We ran GGA-PBEsol on HfW2N3 [P-3m1] and found that its formation energy is -0.66 eV/atom.
When FeNiB2 [Pmn21] (+2% biaxial strain in the (001) plane) is calculated with PET-OMAD-S (machine-learned potential), the energy relative to the unstrained cell is 8.710 meV/atom and the mean in-plane stress, positive in tension is 8.801 GPa.
When TiSiN2O [Cc, No. 9] (under uniaxial strain of -1% in the [001] direction) is calculated with SevenNet-0 (machine-learned potential) (remark: without LO-TO splitting), the highest zone-center phonon is 900 cm-1.
We ran GGA-PBE on tungsten digermanide [I4/mmm, No. 139] (remark: without LO-TO splitting) and found that its highest zone-center phonon is 260 cm-1.
As measured, MgGeN2 (Pna21) has a band gap of 4.28 eV (film, optical transmittance). When MgGeN2 [P3m1] (+1.5% uniaxial strain along [0001]) is calculated with GW (G0W0 from PBE), the calculated smallest direct gap is 1.312 eV.
We ran DFT-LDA on Cs2CdPbF6 [Fm-3m, No. 225] and found that its bulk modulus is 68 GPa.
When ordered Cd0.5Zn1.5OTe [P-4m2, No. 115] is calculated with MACE-MPA-0 (machine-learned potential), the bulk modulus is 68 GPa.
We ran GGA-PBEsol on Cs2LaTa2O8 [P4/mmm, No. 123] (remark: doubtful: it includes the strain energy of another functional's geometry) and found that its formation energy is -2.60 eV/atom.
We ran r²SCAN on ordered Ba0.5Sr0.5ZrO3 [I-42m, No. 121] and found that its calculated smallest direct gap is 4.075 eV.
We ran HSE06@PBE on YLuO3 [P-3m1, No. 164] (biaxial ε_∥ = +0.5%, (0001) plane) and found that its calculated band gap is 6.07 eV.
When KRbSn2O3 [R-3m, No. 166] ((0001)-plane biaxial strain: +1.6%, cell clamped out of plane) is calculated with HSE06@PBE, the calculated band gap is 1.65 eV.
We ran SevenNet-0 (machine-learned potential) on MnFeCr4S8 [F-43m, No. 216] (under uniaxial strain of -1% in the [110] direction) (remark: not the ground state) and found that its energy relative to the unstrained cell is 0.368 meV/atom and its uniaxial stress, positive in tension is -0.646 GPa.
As measured, unstrained CaMg2Sb2 (Al2CaSi2 type, P-3m1) has a = 4.66, c = 7.58 Å (X-ray diffraction) and a density of 3.95 g/cm³ (direct density measurement). When CaMg2Sb2 [P-3m1, No. 164] (under uniaxial strain of -1% in the [11-20] direction) is calculated with GGA-PBE, the lattice constant a is 4.688 Å, the lattice constant c is 7.600 Å, the density is 3.840 g/cm³, the mean distance to the nearest neighbour is 2.941 Å, the shortest distance from Ca to its first shell of neighbours is 3.267 Å and the longest distance from Ca to its first shell of neighbours is 3.286 Å.
In experiments on unstrained NiTa2O6 (P42/mnm), the volume is 11.33 Å³/atom (diffraction). When nickel tantalate [P-1, No. 2] (biaxial ε_∥ = -2%, (001) plane) is calculated with GGA-PBEsol, the volume is 11.9 Å³/atom.
When ordered Ge1.5Si1.5N4 [R-3m, No. 166] (under uniaxial strain of +1.2% in the [0001] direction) is calculated with HSE06@PBE, the calculated band gap is 3.81 eV.
We ran GGA-PBEsol on NbWIr2O8 [Pm] and found that its volume is 11.1 Å³/atom.